First-principles data

[harmonic phonons (r2SCAN+U, with PBE+U's Born charges)] cobalt(II) aluminate spinel: lowest optical phonon at Γ (negative if imaginary) by r2SCAN+U = 205 cm⁻¹, highest phonon at Γ without the LO shift by r2SCAN+U = 785 cm⁻¹, lowest phonon among the waves that double the cell (negative if imaginary) by r2SCAN+U = 120 cm⁻¹, most imaginary phonon (negative, or 0 if there is none) by r2SCAN+U = 0 cm⁻¹, top of the phonon spectrum by r2SCAN+U = 814 cm⁻¹, mean phonon frequency by r2SCAN+U = 451 cm⁻¹; vs lab value: highest zone-centre phonon = 755 cm⁻¹ (single crystal, Raman)
[DFT-PBE] Fe4Co3Ge [R-3m]: energy of formation = -0.1 eV/atom
[DFT (r2SCAN)] half-Heusler NbIrGe: calculated band gap = 0.8 eV
[r2SCAN+U] monoclinic Li2NiTcO4 [#10]: energy of formation = -1.8 eV/atom
[DFT (r2SCAN)] cubic RaTe (radium telluride) [#225], no spin: energy of formation = -2.0 eV/atom
[DFT (r2SCAN)] rhombohedral ScBr3 (scandium(III) bromide) [#148]: electronic permittivity by r2SCAN = 3.88
[DFT (LDA)] monoclinic MnO2 (manganese(IV) oxide) [#10], compare: structure: volume in LDA = 9.52 Å³ per atom, formation energy in LDA = -1.861 eV per atom, largest moment on an atom in LDA = 2.41 μB; vs lab value: MnO2 (P42/mnm): volume = 9.21 Å³/atom (diffraction); MnO2 (β, P42/mnm): formation enthalpy = -520 kJ/mol (298.15 K)
[r2SCAN+D4] monoclinic H3IO2 [#8]: net moment = 0.0 μB/atom
[DFT-PBE] double perovskite Sr2InTaO6: volume = 14 Å³/atom; vs lab value: volume = 13.35 Å³/atom (diffraction)
[r2SCAN+rVV10] rhombohedral TcO3Cl [#160]: net moment = 0.0 μB/atom
[r2SCAN+U+rVV10] Rb4Co3I12 [R-3m] (remark: the magnetic order is undecided): largest atomic moment = 2.59 μB, magnetisation = 0.00 T, size of the spin polarisation at Fermi level = 0.0 %, lead of parallel spins over the best other order = 0.0 meV per magnetic atom
[DFT-PBE] rhombohedral K2Y2H7 [#166]: volume = 15 Å³/atom
[PBE+U] tetragonal SrMn4O8 [#87]: density = 4.97 g/cm³, states at Fermi level = 0.19 per eV per atom
[DFT (r2SCAN)] Co8H [P-3m1]: volume = 10 Å³/atom
[DFT-PBE] orthorhombic PdTiF8 [#44]: calculated band gap = 1.2 eV
[DFT (r2SCAN)] triclinic V5O4(PO4)2 [#2]: energy of formation = -2.5 eV/atom
[r2SCAN+U] cubic Cs2CeCuF6 [#225]: volume = 19 Å³/atom
[hybrid DFT (HSE06)] hexagonal K4BaS3 [#194]: calculated least direct gap = 3.39 eV
[DFT-PBE] TiW4C5 [R-3m]: energy of formation = -0.3 eV/atom
[DFT (r2SCAN)] rhombohedral Co4Ga4Ge [#166]: density = 8.68 g/cm³, energy above competing phases = 28 meV/atom, cohesive energy = 3.94 eV/atom, states at Fermi level = 0.28 per eV per atom
[DFT (r2SCAN)] orthorhombic CsMn2F5 [#47]: density = 4.65 g/cm³, energy above competing phases = 55 meV/atom, cohesive energy = 4.34 eV/atom
[DFT (r2SCAN)] Ce2AsO2 [P63/mmc]: energy of formation = -2.9 eV/atom
[DFT-PBE] cubic Co2S [#225]: largest atomic moment = 0.14 μB, magnetisation = 0.09 T, size of the spin polarisation at Fermi level = 62 %, lead of parallel spins over the best other order = 1 meV per magnetic atom
[a learned potential, which relaxed it where DFT didn't] monoclinic MoP2O7 [#5]: volume, as a learned potential alone relaxes it = 11.81 Å³ per atom, formation energy, as a learned potential alone relaxes it = -2.271 eV per atom, energy above rivals, as a learned potential alone relaxes it = 14 meV per atom
[DFT (r2SCAN)] orthorhombic B3O4F [#43]: volume = 14 Å³/atom
[HSE06+D3] monoclinic CsBiSc2Se6 [#8]: net moment = 0.0 μB/atom
[DFT (r2SCAN)] Sr3Os2O9 [R-3m]: volume = 13 Å³/atom
[a test of r2SCAN+U's magnetic order (no splitting calculated)] tetragonal FeVCl2F4 [#102]: mean altermagnetic splitting in HSE06 = 0.000 eV
[DFT-PBE] tetragonal SmRu2Ge2 [#139] (remark: 4f levels left out): calculated band gap = 0.0 eV
[DFT-PBE] monoclinic La2Fe2S5 [#4]: volume = 20 Å³/atom; vs lab value: La2Fe2S5 (Cmc21): volume = 20.85 Å³/atom (diffraction)
[r2SCAN+U] orthorhombic Mg5Co2O8 [#71]: largest atomic moment = 2.61 μB, magnetisation = 0.00 T, lead of parallel spins over the best other order = -5 meV per magnetic atom
[DFT (r2SCAN)] monoclinic KCu3S2 [#12]: energy of formation = -0.6 eV/atom